r2SCAN+U gives Sr₇Co₂O₁₀ in Imm2, No. 44 a net moment of 0.0 μB per atom.

r2SCAN+rVV10 gives Th₃O₄S₂ in I4/mmm, No. 139 a density of 9.15 g/cm³, an energy above competing phases of 2 meV/atom and a cohesive energy of 7.75 eV/atom.

r²SCAN predicts that Lu₃In in Pm3̄m, No. 221 has a density of 10.14 g/cm³, an energy above competing phases of 28 meV/atom, a cohesive energy of 4.13 eV/atom and a states at Fermi level of 0.94 per eV per atom.

GGA-PBE predicts that Mn2BS4 in Fd-3m has a largest atomic moment of 1.45 μB and a magnetisation of 0.36 T.

r2SCAN+U gives MgV2O4 in I41/a a density of 4.22 g/cm³ and an energy above competing phases of -38 meV/atom. Experiment gives MgV2O4 (spinel, Fd-3m) a density of 4.246 g/cm³ (X-ray density).

r2SCAN+U gives Cr₂VWO₈ in Immm, No. 71 a largest atomic moment of 2.40 μB, a magnetisation of 0.66 T and a lead of parallel spins over the best other order of 3 meV per magnetic atom.

r2SCAN+rVV10 gives Pd₃Br₂Cl₄ in P1̄, No. 2 an energy of formation of -0.6 eV per atom.

HSE gives LiMg₂GaSe₄ in I4̄, No. 82 an energy of formation of -1.2 eV per atom.

G0W0 from r2SCAN predicts that MoSBr in F4̄3m, No. 216 (start: r²SCAN) has a least direct gap by G0W0 from r2SCAN of 1.76 eV and an excess of the least direct gap over the band gap by G0W0 from r2SCAN of 0.00 eV.

r²SCAN predicts that MgNi11 in P4/mmm has an energy of formation of 0.0 eV per atom.

r2SCAN+D4 gives (PH₂Cl)(PCl₃)(POCl₃)·H₂O in P1, No. 1 a volume of 23 Å³ per atom.

HSE predicts that Tl₂HgSb₂Te₅ in R3m, No. 160 has a calculated band gap of 0.3 eV.

GGA-PBE predicts that CuCdF₄ in I4/mcm, No. 140 has a volume of 13 Å³ per atom. Experiment gives it a volume of 12.21 Å³/atom (293 K, diffraction).

r²SCAN predicts that potassium bromosodalite (K₄Al₃Si₃O₁₂Br) has a net moment of 0.0 μB per atom.

DD-r2SCANH with spin-orbit coupling predicts that Na₂PbP₄O₁₂ in P4/nbm, No. 125 has a calculated band gap of 7.9 eV.

GGA-PBE predicts that Sr₂HfZrO₆ in Fm3̄m, No. 225 has a density of 6.23 g/cm³, an energy above competing phases of 44 meV/atom and a cohesive energy of 6.72 eV/atom.